DFT results

Formula	Space group	System	Functional	Remark	Result	experimental value
SiSn	I-4	-	GGA-PBEsol	-	orientationally averaged effective hole mass (harmonic average) 0.102 m₀	-
CoP2O6	P-31m	-	r2SCAN meta-GGA	not the ground state	mass density 4.648 g/cc; ⟨d_NN⟩ 1.743 Å; unit cell dimension a 4.480 Å; unit cell dimension c 4.457 Å; mean distance d_avg of the 6 nearest atoms from the P site 1.697 Å	-
Ba5V5O14	P-3m1	+1.5% biaxial strain in the (0001) plane	vdW-DF2	-	net magnetic moment μ 0.21 μ_B/atom	-
ZnI2	-	sheet	DFT-LDA	-	ionization potential (IP) 6.10 eV	-
CoRuSb2	P21/m	-	PET-OMat-S (machine-learned potential)	-	frequency of the lowest Γ-point optical mode (negative values denote imaginary frequencies) 83.25 cm-1	-
Ti4Pt2In5	P2/m	on the lattice of Hf4Pt2In5	r2SCAN meta-GGA	-	DOS within ~0.4 eV of E_F 0.772 states/eV per atom	-
RbPrS2	R-3m	-	r2SCAN meta-GGA	-	formation enthalpy -2.16 eV per atom	-
nickel orthosilicate spinel	-	-0.5% uniaxial strain along [111]	r2SCAN meta-GGA	-	cell volume per atom 9.3 Å^3/atom	unstrained Ni2SiO4 (Fd-3m): volume 9.30 Å³/atom (293 K, diffraction)